Calculated properties

When NaLiNb₂O₆ (R3) is calculated with DFT-PBEsol, the V/N is 11.9 Å³/atom. We ran DFT-PBEsol on Y₂Sc₆N (Fm3̄m) and found that its V/N is 22.7 Å³/atom. When MgYAuGa (F-43m) is calculated with DFT-PBEsol, the V/N is 19.8 Å³/atom. Experiment gives unstrained MoIr3 (P63/mmc) a volume of 14.29 Å³/atom (diffraction). When D019 MoIr₃ (+2.4% (112̄0) biaxial strain) is calculated with PET-MAD-S 1.6 (machine-learned potential), the V/N is 15.0 Å³/atom. When CsSrH₂F (P4/mmm) is calculated with OFR2, the V/N is 21.8 Å³/atom. We ran DFT-r2SCAN on Sc₃RhGa₂ (P4/mmm) and found that its V/N is 18.0 Å³/atom. When HgZn₃SSe₃ (Cm) is calculated with DFT (LDA), the V/N is 22.9 Å³/atom. When Li₂InGaS₄ (I4̄) is calculated with DFT-r2SCAN, the V/N is 21.4 Å³/atom. We ran DFT (LDA) on SrMgZn (P4/nmm) and found that its V/N is 25.4 Å³/atom. When WSe3 (Pm-3m) (+0.8% biaxial strain in the (001) plane) is calculated with DFT-HSE06, the V/N is 29.7 Å³/atom. When Ge3Si (P3m1) is calculated with PET-OMat-S (machine-learned potential), the V/N is 22.9 Å³/atom. When SO2 (Aea2) is measured, the volume is 18.45 Å³/atom (143 K, diffraction). We ran rVV10 on SO₂ (Aea2) and found that its V/N is 16.8 Å³/atom. We ran rVV10 on Cu₂TeBr₆ (R3̄) (under uniaxial strain of -1.2% in the [11̄00] direction) and found that its V/N is 28.4 Å³/atom. We ran TM on CaSc₂Ni₃ (P4/mmm) and found that its V/N is 16.7 Å³/atom. We ran N12 on Sr₂ScNbO₆ (Fm3̄m) and found that its V/N is 13.0 Å³/atom. When BaMgC2O6 (R32) is measured, the volume is 12.19 Å³/atom (diffraction). We ran HISS on BaMgC₂O₆ (R3̄) and found that its V/N is 12.2 Å³/atom.